LiCaAlSb2 (P3m1), temperature: 300, grain: 50 by DFT (r2SCAN) => lattice thermal conductivity along c at 300 K by the Boltzmann equation in r2SCAN 4.10 W/(m K), share of the lattice thermal conductivity in r2SCAN at 300 K that is left in grains of 50 nm 52 %
Cu2SiTe3 (No. 9), temperature: 300 by DFT (r2SCAN) => lattice thermal conductivity along c at 300 K by the Boltzmann equation in r2SCAN 6.09 W/(m K)
zinc-blende CdSe (F-43m), temperature: 300 by DFT (r2SCAN) => lattice thermal conductivity along c at 300 K by the Boltzmann equation in r2SCAN 8.25 W/(m K) [observed: CdSe (hexagonal, P63mc): thermal conductivity 6.9 W/(m K) (single crystal, along c, undoped)]
NaTmO2 (No. 166), temperature: 300 by DFT (r2SCAN) => lattice thermal conductivity along c at 300 K by the Boltzmann equation in r2SCAN 4.89 W/(m K)
WSeS (No. 164), temperature: 300 by r2SCAN+D4 => lattice thermal conductivity along c at 300 K by the Boltzmann equation in r2SCAN 0.85 W/(m K)
KLaSn3Te5 (No. 160), temperature: 300 by r2SCAN+rVV10 => lattice thermal conductivity along c at 300 K by the Boltzmann equation in r2SCAN 0.73 W/(m K)
PbMo6O12 (No. 148), temperature: 300 by DFT (r2SCAN) => lattice thermal conductivity along c at 300 K by the Boltzmann equation in r2SCAN 4.72 W/(m K)
Ag3TaTe4 (P-43m), temperature: 300 by r2SCAN+rVV10 => lattice thermal conductivity along c at 300 K by the Boltzmann equation in r2SCAN 2.23 W/(m K)
ordered BeGe0.5Si0.5N2 (No. 82), temperature: 300 by DFT (r2SCAN) => lattice thermal conductivity along c at 300 K by the Boltzmann equation in r2SCAN 109.46 W/(m K)
CaMgSn2O6 (No. 146), temperature: 300 by DFT (r2SCAN) => lattice thermal conductivity along c at 300 K by the Boltzmann equation in r2SCAN 7.40 W/(m K)
KGa3SnP4 (No. 156), temperature: 300 by r2SCAN+rVV10 => lattice thermal conductivity along c at 300 K by the Boltzmann equation in r2SCAN 3.27 W/(m K)
Ra2ZrSi2O8 (No. 100), temperature: 300 by DFT (r2SCAN) => lattice thermal conductivity along c at 300 K by the Boltzmann equation in r2SCAN 0.57 W/(m K)
YAlTeO6 (No. 149), temperature: 300 by DFT (r2SCAN) => lattice thermal conductivity along c at 300 K by the Boltzmann equation in r2SCAN 10.96 W/(m K)
RaPo (No. 225), temperature: 300 by r2SCAN+rVV10 => lattice thermal conductivity along c at 300 K by the Boltzmann equation in r2SCAN 5.97 W/(m K)
Y2S3 (No. 12), temperature: 300 by DFT (r2SCAN) => lattice thermal conductivity along c at 300 K by the Boltzmann equation in r2SCAN 3.89 W/(m K)
h-MgO (P63/mmc), temperature: 300 by DFT (r2SCAN) => lattice thermal conductivity along c at 300 K by the Boltzmann equation in r2SCAN 128.02 W/(m K), ratio of the lattice thermal conductivity to the linear expansion at 300 K in r2SCAN 9.77 MW/m [observed: MgO (Fm-3m): thermal conductivity 40 W/(m K) (ceramic, 293 K, dense)]
CsScBr4 (No. 14), temperature: 300 by DFT (r2SCAN) => lattice thermal conductivity along c at 300 K by the Boltzmann equation in r2SCAN 0.17 W/(m K)
ordered W0.5Mo0.5S2 (No. 59), temperature: 300 by r2SCAN+rVV10 => lattice thermal conductivity along c at 300 K by the Boltzmann equation in r2SCAN 72.83 W/(m K), rise in the lattice thermal conductivity in r2SCAN with dispersion forces at 300 K with one isotope of each element 11.6 %
AgCuSiTe3 (Cc), temperature: 300 by DFT (r2SCAN) => lattice thermal conductivity along c at 300 K by the Boltzmann equation in r2SCAN 1.63 W/(m K)
HfB2O5 (P21/c), temperature: 300 by DFT (r2SCAN) => lattice thermal conductivity along c at 300 K by the Boltzmann equation in r2SCAN 13.71 W/(m K), ratio of the lattice thermal conductivity to the linear expansion at 300 K in r2SCAN 3.01 MW/m
SrMg2F6 (No. 62), temperature: 300 by DFT (r2SCAN) => lattice thermal conductivity along c at 300 K by the Boltzmann equation in r2SCAN 3.93 W/(m K)
LiAlO2 (No. 122), temperature: 300 by DFT (r2SCAN) => lattice thermal conductivity along c at 300 K by the Boltzmann equation in r2SCAN 37.68 W/(m K) [observed: LiAlO2 (P41212): thermal conductivity 13.5 W/(m K) (300 K, experimental value quoted from Ortiz et al.)]
MgAlIrS4 (No. 74), temperature: 300 by DFT (r2SCAN) => lattice thermal conductivity along c at 300 K by the Boltzmann equation in r2SCAN 16.20 W/(m K)
CdZnTeSe (R3m), temperature: 300, grain: 50 by DFT (r2SCAN) => lattice thermal conductivity along c at 300 K by the Boltzmann equation in r2SCAN 6.37 W/(m K), share of the lattice thermal conductivity in r2SCAN at 300 K that is left in grains of 50 nm 39 %